With G0W0 from r²SCAN (with r²SCAN's spin-orbit coupling added), we obtain for antimony telluride iodide (SbTeI) [P3m1] a theoretical direct bandgap Eg,dir (G0W0 with SOC) of 0.91 eV and a theoretical Eg,dir − Eg (G0W0+SOC) of 0.02 eV.

Calculations on Cl1 Mn1 Se2 Sn1 [C2/m] with r²SCAN+rVV10 yield a density ρ of 5.17 g/cm³, an energy above the convex hull of competing phases of 63 meV per atom, a cohesive energy Ec of 3.58 eV atom⁻¹ and an electronic density of states at the Fermi level N(EF) of 0.29 per eV per atom.

Calculations on cadmium(II) telluride (CdTe) with HSE06 yield a theoretical band gap Eg of 1.51 eV. Measurements on it find a band gap of 1.5 eV (zinc blende).

With r²SCAN+rVV10, we obtain for PbSe [P63/mmc] an E_form of -0.57 eV atom⁻¹. Measurements on PbSe (Fm-3m) find a formation enthalpy of -0.5144 eV/atom (powder, oxide-melt solution calorimetry).

Calculations on manganous ferrite (MnFe2O4) [Imma] with HSE06 yield an E(lowest non-FM order) − E(FM) of -211 meV per magnetic atom.

Calculations on Al1 Li1 Mn2 O6 [R3] with r²SCAN+U yield an average volume per atom of 8.9 Å³ per atom.

Calculations on B2 C1 N2 [R3m] with HSE06 yield a theoretical lowest direct bandgap of 5.79 eV.

Calculations on K6TiTe4 [P42/nmc] with r²SCAN (remark: the magnetic order is undecided) yield a net magnetization of 0.18 μ_B/atom.